crystal & symmetry & system & method & remark & volume [Å^3/atom] & experiment \\
\hline
CdTe & - & +1% biaxial strain parallel to (111) & DFT (PBEsol) & - & 34.3 & unstrained CdTe (F-43m): volume 34.01 Å³/atom (diffraction) \\
Ga8P3As5 & P2 & -2.25% uniaxial strain along [100] & r2SCAN meta-GGA & - & 21.5 & - \\
marcasite-type FeSe$_{2}$ & - & +2.4% strain applied along the [010] axis & DFT (PBE) & doubtful & 16.9 & unstrained FeSe2 (Pnnm): volume 16.52 Å³/atom (198 K, diffraction) \\
MgO$_{2}$Zn & Cm & P = 6 GPa & r2SCAN meta-GGA & - & 11.4 & - \\
Ba3TaTi2O9 & P4/mmm & +1.5% uniaxial strain along [110] & MACE-MPA-0 (machine-learned potential) & - & 13.7 & - \\
NaLiNb2O6 & R32 & - & DFT (PBEsol) & - & 11.2 & - \\
Eu$_{3}$Ge$_{4}$Pd$_{4}$ & I-43m & - & PBE+U & - & 22.2 & - \\
AlAsGaN & P-6m2 & - & DFT (PBE) & - & 17.4 & - \\
O$_{2}$SeY$_{2}$ & I4/mmm & P = 1.5 GPa & PET-OMat-S (machine-learned potential) & - & 17.6 & - \\
HfN$_{2}$V & P4/mmm & NM calculation & DFT (PBEsol) & - & 10.1 & - \\
O$_{5}$Sc$_{2}$Zn$_{2}$ & P6$_{3}$/mmc & -0.75% biaxial strain parallel to (11-20) & rigid-ion Morse (force field) & - & 12.3 & - \\
Ge$_{2}$NiPt & Pmn2$_{1}$ & -1% biaxial strain parallel to (001) & WC & - & 14.9 & - \\
paraelectric ISSb & Pnma & +2.4% strain applied along the [010] axis & SevenNet-l3i5+D3(BJ) (machine-learned potential) & - & 29.1 & unstrained ISSb (Pnma): volume 29.73 Å³/atom (diffraction) \\
Al$_{8}$MoTi$_{3}$ & Imm2 & -1.5% biaxial strain parallel to (001) & MACE-MPA-0 (machine-learned potential) & - & 15.3 & - \\
Co5Pd & P-3m1 & - & MACE-MPA-0 (machine-learned potential) & - & 11.8 & - \\
C$_{2}$MoSi & P6$_{3}$mc & +2% biaxial strain parallel to (0001) & DFT (PBE) & - & 12.1 & - \\
FeNiO$_{2}$ & P3m1 & -2.4% biaxial strain parallel to (0001) & DFT (PBE) & - & 9.5 & - \\
Hf$_{2}$NbO$_{8}$Zr & Amm2 & -0.5% biaxial strain parallel to (010) & DFT (PBEsol) & - & 10.7 & - \\
H$_{2}$NbSe$_{6}$Ta & Fm-3m & P = 4 GPa & DFT (PBEsol) & - & 23.1 & - \\
15R-CSi & - & - & Tersoff (force field) & - & 10.1 & CSi (P3m1): volume 10.33 Å³/atom (diffraction) \\
Pb2SnTiO6 & I4/m & +1% biaxial strain in the (100) plane & DFT (PBE) & - & 13.4 & - \\
CoGePt$_{3}$Si$_{3}$ & Pm & +2% biaxial strain parallel to (010) & r2SCAN+rVV10 & - & 14.6 & - \\
Ag3BO3 & R32 & -1.2% uniaxial strain along [0001] & DFT-LDA & - & 12.4 & unstrained Ag3BO3 (R32): volume 13.59 Å³/atom (diffraction) \\
Ag$_{3}$Cu$_{3}$Sn$_{2}$ & Pm & -1% biaxial strain parallel to (100) & DFT (PBEsol) & - & 16.1 & - \\